## orthorhombic CaZrO3
r2SCANh results
isotropic shear modulus: 96.1 GPa
aggregate Young's modulus: 242 GPa
isotropic Poisson's ratio: 0.259
stiffness matrix element C11: 318 GPa
stiffness matrix element C12: 92.9 GPa
stiffness matrix element C13: 121 GPa
lab value: Young's modulus 180 GPa (ceramic)

## antifluorite Na2S (space group Fm-3m)
rev-vdW-DF2 results
isotropic shear modulus: 18.5 GPa
aggregate Young's modulus: 45.9 GPa
isotropic Poisson's ratio: 0.238
stiffness matrix element C11: 55.0 GPa
stiffness matrix element C12: 16.3 GPa
stiffness matrix element C13: 16.3 GPa
lab value: C11 81.4 GPa (antifluorite), C12 33.4 GPa (antifluorite)

## filled skutterudite CeFe4P12 (space group Im-3)
r2SCAN+rVV10 results
isotropic shear modulus: 148 GPa
aggregate Young's modulus: 344 GPa
isotropic Poisson's ratio: 0.167
stiffness matrix element C11: 383 GPa
stiffness matrix element C12: 67.6 GPa
stiffness matrix element C13: 67.6 GPa

## skutterudite IrAs3
vdW-DF2 results
isotropic shear modulus: 68.3 GPa
aggregate Young's modulus: 165 GPa
isotropic Poisson's ratio: 0.209
stiffness matrix element C11: 193 GPa
stiffness matrix element C12: 45.2 GPa
stiffness matrix element C13: 45.2 GPa

## wulfenite (PbMoO4) (space group I4_1/a)
MS2 results
isotropic shear modulus: 26.4 GPa
aggregate Young's modulus: 71.0 GPa
isotropic Poisson's ratio: 0.343
stiffness matrix element C11: 115 GPa
stiffness matrix element C12: 70.2 GPa
stiffness matrix element C13: 54.6 GPa
lab value: shear modulus 24 GPa, Young's modulus 66 GPa, Poisson's ratio 0.35, C11 109.2 GPa (experiment of Coquin 1971), C12 68.3 GPa (single crystal), C13 52 GPa (single crystal)

## AlAs
r2SCAN0 results
isotropic shear modulus: 47.5 GPa
aggregate Young's modulus: 119 GPa
isotropic Poisson's ratio: 0.254
stiffness matrix element C11: 124 GPa
stiffness matrix element C12: 58.9 GPa
stiffness matrix element C13: 58.9 GPa
lab value: shear modulus 42.4 GPa, Young's modulus 116 GPa, Poisson's ratio 0.27, C11 119.9 GPa (zincblende), C12 57.2 GPa (zinc blende, 300 K)

## monoclinic KPb2Cl5 (space group P2_1/c)
r2SCAN+rVV10 results
remark: it relaxed far from the starting structure
isotropic shear modulus: 13.5 GPa
aggregate Young's modulus: 35.1 GPa
isotropic Poisson's ratio: 0.299
stiffness matrix element C11: 49.8 GPa
stiffness matrix element C12: 23.4 GPa
stiffness matrix element C13: 23.9 GPa
lab value: shear modulus 14.3 GPa (monoclinic, G66 component), Young's modulus 29.9 GPa (E1, approximate)

## pyrite-type PtSb2 (space group Pa-3)
revPBE results
isotropic shear modulus: 53.7 GPa
aggregate Young's modulus: 136 GPa
isotropic Poisson's ratio: 0.270
stiffness matrix element C11: 200 GPa
stiffness matrix element C12: 48.1 GPa
stiffness matrix element C13: 48.1 GPa
lab value: C11 260 GPa (pyrite, single crystal, 298 K, ultrasonic pulse-echo), C12 68 GPa (pyrite, single crystal, 298 K, ultrasonic pulse-echo)